* monoclinic ordered Sn0.5Ge0.5Te in Cm, monoclinic, (010) face, 4.3 Å thick layer: LDA calculated smallest direct gap 0.727 eV
* NbBi in I41md, (110) surface, 4.1 Å film: PBE surface energy 0.88 J/m2
* HfZrN2 in P4/mmm, Pb substituting for Zr, under +1% of biaxial strain in the (001) plane, 12.5% Pb: PBEsol lattice constant a 3.232 Å, lattice constant c 4.566 Å, mean distance from the doped site to its 6 nearest neighbours 2.391 Å, change in volume per atom 1.106 %
* PtTe2 in P-3m1, neutral Pt vacancy, 27-atom cell, Te-rich: PBE formation energy 0.85 eV
* WMoN2 in Pmm2, neutral Mo vacancy, 32-atom cell: PBE density of states within about 0.4 eV of the Fermi level 0.463 states/eV per atom
* trigonal Ge4Si3C in P3m1, trigonal: PBEsol volume 18.9 Å³/atom
* orthorhombic ordered InSe0.75S0.25 in Pmn21, orthorhombic: PET-MAD-S 1.6+D3(BJ) (machine-learned potential) formation energy -0.69 eV/atom
* TiSi in Cmmm, Ta substituting for Ti, 1 in 16: r2SCAN density of states within about 0.4 eV of the Fermi level 0.544 states/eV per atom
* tetragonal GaSr2SbO6 in I4/m, tetragonal, (100) face, 5.5 Å thick layer: PBEsol ionization energy 5.36 eV
* white tin (Sn): PBEsol volume 26.9 Å³/atom; vs expt.: volume 27.06 Å³/atom (298 K, diffraction)
* rhombohedral Al2O3 in R3m, rhombohedral, (11-20) face, 9.0 Å thick layer: HSE06 calculated smallest direct gap 5.220 eV; vs expt.: bulk Al2O3 (R-3c): band gap 9.0 eV
* HgZn5S3Se3 in P3m1, Cu substituting for Zn (site 1 of 5), 1 in 15: PBEsol substitution energy 1.44 eV
* rhombohedral ordered W0.5Mo0.5S2 in R3m, rhombohedral, neutral vacant tungsten site, 24-atom simulation cell: PBE+D3(BJ) mean outward shift of the defect site's first shell of neighbours -0.009 Å, largest shift of a host atom 0.062 Å
* Hf2ZrS6 in P-31m, sheet, 4 layers: PBE electron affinity 5.34 eV
* monoclinic TiZrHf4N6 in C2/m, monoclinic: PBEsol density 11.63 g/cm³, mean distance to the nearest neighbour 2.210 Å, lattice constant a 5.468 Å, lattice constant b 9.491 Å, lattice constant c 5.465 Å, β of the conventional cell 109.4 °
* Ba2CuO3 in Immm, (001) surface, 6.5 Å film: PBEsol+U work function 1.74 eV